{"formula": "GaInN2", "sg": "P3m1", "case": "mercury-on-gallium substitution (Hg_Ga), substitution level 1/9", "xc": "GGA-PBEsol", "remark": "doubtful", "cell spin magnetic moment [μB]": 0.321, "largest atomic spin magnetic moment [μB]": 0.049}
{"formula": "Y2CsCAs", "sg": "P4mm", "xc": "vdW-DF-C09", "theoretical widest band gap in the vicinity of the Fermi level [eV]": 0.308, "theoretical highest occupied to lowest unoccupied eigenvalue gap [eV]": 0.308}
{"formula": "La2YNbO7", "sg": "Ama2", "xc": "DFT-LDA", "ΔHf [eV/atom]": -3.70}
{"formula": "Cr", "sg": "Im-3m", "xc": "r²SCAN", "remark": "doubtful", "theoretical bandgap energy [eV]": 0.00, "experiment": "band gap 0 eV (a metal, no gap)"}
{"formula": "Sr2Pb2O3S", "sg": "Fmm2", "xc": "HSE06@PBE", "theoretical widest band gap in the vicinity of the Fermi level [eV]": 1.306, "theoretical highest occupied to lowest unoccupied eigenvalue gap [eV]": 1.306}
{"formula": "Ti5HfN6", "sg": "C2/m", "xc": "GGA-PBEsol", "density of electronic states g(E) within roughly 0.4 eV on either side of the Fermi level [states/eV per atom]": 0.401}
{"formula": "Bi2SrBa3", "sg": "Immm", "xc": "GGA-PBE", "density of electronic states g(E) within roughly 0.2 eV on either side of the Fermi level [states/eV per atom]": 0.482}
{"formula": "SnCSi6", "sg": "R3m", "case": "(11-20) facet, 7.5 Å thick film", "xc": "GGA-PBEsol", "density of electronic states g(E) within roughly 0.2 eV on either side of the Fermi level [states/eV per atom]": 0.211}
{"formula": "Ti2SiGe", "sg": "Pmmm", "case": "neutral titanium vacancy defect (v_Ti) (site 1 of 2), vs. pure elements, 32 atoms/cell", "xc": "GGA-PBEsol", "remark": "doubtful: it includes the strain energy of another functional's geometry", "energy of formation [eV]": 2.15}
{"formula": "HgZnK8P2As2", "sg": "Pm", "xc": "GGA-PBEsol", "atomic volume [A^3/atom]": 35.3}
{"formula": "2H-gallium monoarsenide", "case": "(11-20) facet, 6.0 Å thick film", "xc": "vdW-DF-C09", "electron affinity [eV]": 4.44, "experiment": "GaAs (F-43m): electron affinity 4.07 eV (p-type)"}
{"formula": "MoWS2Te2", "sg": "P-6m2", "xc": "rev-vdW-DF2", "lattice parameter along the a axis [Å]": 3.335, "length of lattice vector c [Å]": 13.30}